Computed values

L10 TiIr; hybrid DFT (HSE06); cell volume per atom 14.7 Å^3/atom; vs measured: volume 15.21 Å³/atom (diffraction)
In7PAs6 (R3m, #160), +2% uniaxial strain parallel to [11-20]; SevenNet-0+D3(BJ) (machine-learned potential); cell volume per atom 28.1 Å^3/atom
Zr2RuSi2 (Immm, #71), -0.5% uniaxial strain parallel to [001]; hybrid DFT (HSE06); cell volume per atom 16.5 Å^3/atom
Ta3Tl (P4/mmm, #123); HISS; cell volume per atom 18.7 Å^3/atom
CuAl2-type Ta2Ni; DFT (LDA); cell volume per atom 14.8 Å^3/atom; vs measured: volume 15.69 Å³/atom (diffraction)
Mg4Al (Immm, #71); DFT (r2SCAN); cell volume per atom 21.1 Å^3/atom
NiCuTe (P4/nmm, #129); r2SCAN+rVV10; cell volume per atom 15.7 Å^3/atom
In2NbVO8 (P2, #3); PET-OMAD-S (machine-learned potential); cell volume per atom 11.5 Å^3/atom
SrPtZn (P-6m2, #187); vdW-DF-C09; cell volume per atom 23.0 Å^3/atom
white tin (tin), +1.5% uniaxial strain parallel to [100]; GFN1-xTB (tight binding) (remark: doubtful); cell volume per atom 21.8 Å^3/atom; vs measured: unstrained Sn (I41/amd): volume 27.05 Å³/atom (diffraction)
Cd2Al2Se5 (P-3m1); r2SCAN+D3(BJ); cell volume per atom 24.3 Å^3/atom
InB3N4 (P-4m2); r2SCAN+D3(BJ); cell volume per atom 7.7 Å^3/atom
RhPt2Sn (P4/mmm); r2SCAN+rVV10; cell volume per atom 15.7 Å^3/atom
Li2CdSiSe4 (I-42m, #121); hybrid DFT (HSE06); cell volume per atom 23.9 Å^3/atom
magnesium metavanadate (C2/m, #12), pressure: 8 GPa; DFT (PBEsol); cell volume per atom 10.2 Å^3/atom; vs measured: MgV2O6 (C2/m) at ambient pressure: volume 11.28 Å³/atom (diffraction)
NiBi2 (C2/m, #12), pressure: 1.5 GPa; DFT (r2SCAN); cell volume per atom 23.4 Å^3/atom